Ba3TaTi2O9 (space group P4/mmm)
functional: DFT (r2SCAN)
formation energy per atom: -3.40 eV atom⁻¹

IrHf₂TaO₈ (iridium hafnium tantalum oxide) (space group No. 35)
functional: MACE-MPA-0 (machine-learned potential)
Hill-averaged shear modulus GH: 79.87 GPa
modulus of elasticity (Hill average): 213.5 GPa
polycrystalline Poisson's ratio ν (Hill average): 0.337
longitudinal wave speed cL in a polycrystal: 5.778 km s⁻¹
aggregate shear-wave velocity VS: 2.868 km s⁻¹
Debye temperature (elastic): 415.9 K

Hg1 Se1 Te1 Zn1 (space group No. 156)
functional: PET-OMAD-S+D3(BJ) (machine-learned potential)
remark: without LO-TO splitting
top zone-centre optical mode: 186 1/cm

MgCd5S3Se3 (space group P3m1)
functional: SevenNet-0 (machine-learned potential)
formation energy per atom: -0.75 eV atom⁻¹

Ga3PAs2 (space group Cm), Imm2 order
functional: GW (G0W0 from PBE)
calculated energy gap: 1.73 eV

MgGeZnO3 (space group P3m1)
functional: DFT-PBEsol
remark: without LO-TO splitting
top zone-centre optical mode: 565 1/cm

germanium monosulfide, 2D form
functional: DFT-PBE
lowest Γ-point phonon frequency excluding acoustic modes (imaginary reported as negative): 86.99 1/cm

zinc-blende magnesium oxide
functional: r2SCAN+D3(BJ)
mean atomic volume: 11.8 Å^3/atom
lab value: MgO (Fm-3m): volume = 9.34 Å³/atom (diffraction)